DFT results

orthorhombic TaMoNiPt in Pmmm by PET-OMat-S (machine-learned potential) → Voigt–Reuss–Hill shear modulus 94.66 GPa, Hill Young's modulus EH 249.7 GPa, νH 0.319, polycrystalline longitudinal elastic wave velocity vl 4.903 km s⁻¹, vt (polycrystal) 2.529 km s⁻¹, Debye temperature ΘD from the average sound velocity 342.7 K
orthorhombic LaIBr₂ in Cmc2₁, [100] axis strained uniaxially by +2% by optB88-vdW → calculated energy gap 2.39 eV
trigonal Y₃ScC₂Te₂ in P3m1 by DFT (r2SCAN) → cell volume per atom 21.4 Å^3/atom
rhombohedral ScRbO₂ in R-3m by hybrid DFT (HSE06) → cell volume per atom 14.7 Å^3/atom [experimental value: ScRbO2 (P63/mmc): volume 14.63 Å³/atom (diffraction)]
trigonal SrSbAsO₆ in P312 by DFT (PBEsol) (remark: without LO-TO splitting) → highest phonon wavenumber at q = 0 (without LO–TO splitting) 685 1/cm
monoclinic Al₃Ga₂NPAs₃ in Cm by r2SCAN0+SOC → cell volume per atom 19.3 Å^3/atom
tetragonal RbCoSe₂ in I-4m2 by PET-OMat-S (machine-learned potential) (remark: without LO-TO splitting) → highest phonon wavenumber at q = 0 (without LO–TO splitting) 284 1/cm
cubic RbTcF₆ in Fm-3m, (110)-plane biaxial strain: +2% by WC (remark: doubtful: the average over energy may be far from the value at the Fermi level itself, and can even change the other way) → mean density of states in a window of roughly ±0.2 eV centred on EF 2.087 states/eV per atom
CdHg2ZnTe3S in Cm by rMS-RPBEl (remark: doubtful: it includes the strain energy of another functional's geometry) → ΔH_mix relative to CdHg₂ZnTe₄ (Cm) and CdHg₂ZnS₄ (Cm) 27.19 meV atom⁻¹
orthorhombic MoRhAg in Imm2 by r2SCAN-L → cell volume per atom 15.5 Å^3/atom
rhombohedral Zn₂ScGa₃O₈ in R-3m by DFT (r2SCAN) → conduction-band effective mass 0.28 m0
tetragonal LaYO₂Te in I4mm by hybrid DFT (HSE06) → cell volume per atom 20.6 Å^3/atom
tetragonal HfTa₃Ga₄Sb₄ in I4mm by HISS → cell volume per atom 19.2 Å^3/atom
cubic BaCa in Pm-3m by DFT (PBEsol) → elastic constant C44 12.56 GPa, νH 0.296
tetragonal Sc₃IrRuTl in I4/mmm by PET-OMat-S (machine-learned potential) → vt (polycrystal) 2.274 km s⁻¹, Debye temperature ΘD from the average sound velocity 283.1 K
tetragonal HgCdC₄N₄S₄ in I-4, with the lattice vectors of HgZnC₄N₄S₄ by DD-r2SCANH → calculated energy gap 4.96 eV [experimental value: unstrained HgCdC4N4S4 (I-4): band gap 3.27 eV]
tetragonal HfTiMoAu in P4mm by r2SCAN+rVV10 → E_form -0.37 eV atom⁻¹
zinc-blende BP in F-43m, -2% biaxial strain in the (110) plane by DFT (r2SCAN) → E_strain 13.93 meV atom⁻¹, mean biaxial stress (tension positive) -9.717 GPa
tetragonal NbCoRuSi₂ in I-4m2 by TM → cell volume per atom 13.7 Å^3/atom
orthorhombic In₂Ga₂N₃As in Pmm2, (010)-plane biaxial strain: +3.6% by optB86b-vdW → calculated energy gap 0.00 eV
CdCl2 in R-3m by HISS → calculated energy gap 5.71 eV [experimental value: CdCl2 (phase not stated): band gap 6.7 eV (35 K, approximate, onset of interband transition above exciton peak, reflectance)]
triclinic Cd₃HgZn₂Se₆ in P1 by vdW-DF-C09 → conduction-band effective mass 0.05 m0
tetragonal carbon dioxide in P4₂/mnm, under 4 GPa by r2SCAN+D3(BJ) → lowest ω_opt(Γ) (< 0 if imaginary) 146.1 1/cm
tetragonal Cd₂SiGeP₄ in I-4 by DFT (PBEsol) → conduction-band effective mass 0.24 m0